{"compound": "cubic CuBC4N4", "space_group": "P-43m", "system": "[001] axis strained uniaxially by -1.5%", "method": "HSEsol", "remark": "without LO-TO splitting", "top optical phonon [cm⁻¹]": 2380}
{"compound": "monoclinic MgHgSeTe", "space_group": "Cm", "system": "cell parameters taken from MnHgSeTe", "method": "DFT (PBEsol)", "highest zone-centre vibration of the computed cell [cm⁻¹]": 301.2}
{"compound": "GeSiC", "space_group": "P3m1", "system": "at 6 GPa", "method": "r2SCAN-L", "volume [Å³ per atom]": 13.5}
{"compound": "rhombohedral Pb3Zn2S5", "space_group": "R3m", "method": "r2SCAN+rVV10", "remark": "without LO-TO splitting", "top optical phonon [cm⁻¹]": 359}
{"compound": "rhombohedral BaHfP2", "space_group": "R-3m", "method": "DFT (PBEsol)", "volume [Å³ per atom]": 23.5}
{"compound": "orthorhombic Mg2InHf3Ir6", "space_group": "Immm", "method": "HSEsol", "volume [Å³ per atom]": 15.9}
{"compound": "tetragonal YMn2GeSi", "space_group": "I4mm", "method": "rMS-RPBEl", "net moment [μB per atom]": 0.85}
{"compound": "Al4PSb3", "space_group": "P3m1", "method": "DFT (r2SCAN)", "calculated band gap [eV]": 0.58}
{"compound": "trigonal RaGaO6I", "space_group": "P312", "method": "DFT (PBEsol)", "elastic Debye temperature [K]": 340.6}
{"compound": "RbSbTe2", "space_group": "R3m", "method": "DFT (r2SCAN)", "mean electron mass [electron masses]": 0.16}
{"compound": "BaSr5Ga6", "space_group": "Cm", "method": "hybrid DFT (HSE06)", "remark": "doubtful: it includes the strain energy of another functional's geometry", "energy of mixing from BaGa and SrGa in the R-3m structure [meV/atom]": 1.073}
{"compound": "cubic Cs3PS4", "space_group": "I-43m", "method": "DFT (r2SCAN)", "mean electron mass [electron masses]": 0.53}
{"compound": "trigonal Mo2RhAl9", "space_group": "P312", "method": "DFT (PBEsol)", "calculated band gap [eV]": 0.00}
{"compound": "TlSe-type InGaTe2", "space_group": "I4/mcm", "method": "Hartree-Fock", "volume [Å³ per atom]": 38.4}
{"compound": "trigonal CdGa2SnO6", "space_group": "P-3m1", "method": "SevenNet-l3i5+D3(BJ) (machine-learned potential)", "bulk modulus [GPa]": 96}
{"compound": "CuZrSe2", "space_group": "P-3m1", "method": "r2SCAN+D3(BJ)", "volume [Å³ per atom]": 18.8}
{"compound": "MgCo", "space_group": "P4/mmm", "experimental value": "MgCo (Fd-3m): volume = 15.57 Å³/atom (diffraction)", "method": "HSEsol", "volume [Å³ per atom]": 15.0}
{"compound": "MgBeZn4Se6", "space_group": "P3m1", "method": "PBEsol+U", "volume [Å³ per atom]": 21.5}
{"compound": "monoclinic Ca3SnPb2Se6", "space_group": "C2/m", "method": "r2SCAN+SOC", "remark": "doubtful: the gap is so narrow that the bands may be crossed or inverted", "calculated band gap [eV]": 0.04}
{"compound": "trigonal MgSc2GeO6", "space_group": "P-3m1", "system": "+1.6% (0001) biaxial strain", "method": "DFT (r2SCAN)", "remark": "doubtful: differences from other cells or methods may come from unequal k-meshes, smearings or other settings; without LO-TO splitting", "top optical phonon [cm⁻¹]": 781}
{"compound": "tetragonal SrCu3O4", "space_group": "P4/mmm", "method": "PBEsol+SOC", "net moment [μB per atom]": 0.08}
{"compound": "tetragonal Ag5Al", "space_group": "P4/mmm", "system": "at p = 1.5 GPa", "method": "DFT (PBEsol)", "lowest optical phonon at the zone centre (negative if imaginary) [cm⁻¹]": 60.03}
{"compound": "rhombohedral HfCoNiSi3", "space_group": "R3m", "method": "r2SCAN-L", "density of states within about 0.2 eV of the Fermi level [states/eV per atom]": 0.331}
{"compound": "CdAs2", "space_group": "I4122", "system": "-0.8% uniaxial strain along [110]", "method": "DFT (PBEsol)", "lowest optical phonon at the zone centre (negative if imaginary) [cm⁻¹]": 49.94, "mean lattice thermal conductivity at 300 K [W/(m K)]": 3.035, "lattice thermal conductivity across the c axis at 300 K [W/(m K)]": 2.226, "lattice thermal conductivity along the c axis at 300 K [W/(m K)]": 4.653, "mean lattice thermal conductivity at 300 K with a single isotope of each element [W/(m K)]": 3.051}
{"compound": "Sc5In3N8", "space_group": "Immm", "method": "hybrid DFT (HSE06)", "calculated smallest direct gap [eV]": 2.010}
{"compound": "trigonal GaSc3N3As", "space_group": "P3m1", "method": "DFT (PBEsol)", "lowest optical phonon at the zone centre (negative if imaginary) [cm⁻¹]": 29.50}
{"compound": "rhombohedral CsLaTe2", "space_group": "R3m", "method": "TM", "volume [Å³ per atom]": 42.5}
{"compound": "SrAgSi3", "space_group": "I4mm", "system": "+2.4% biaxial strain in the (110) plane", "method": "PBEsol+D3(BJ)", "volume [Å³ per atom]": 19.0}
{"compound": "orthorhombic CaZnGe", "space_group": "Cmcm", "method": "hybrid DFT (HSE06)", "calculated band gap [eV]": 0.00}
{"compound": "trigonal Mg2Zn4S5Te", "space_group": "P3", "method": "r2SCANh+SOC", "volume [Å³ per atom]": 21.9}
{"compound": "tetragonal CsRbAu2", "space_group": "P4/mmm", "method": "PET-OMAD-S (machine-learned potential)", "energy of formation [eV per atom]": -0.13}
{"compound": "chalcopyrite CuGaSe2", "system": "+1.5% (110) biaxial strain", "experimental value": "unstrained CuGaSe2 (I-42d): volume = 21.76 Å³/atom (293 K, diffraction)", "method": "r2SCAN+D3(BJ)", "volume [Å³ per atom]": 21.9}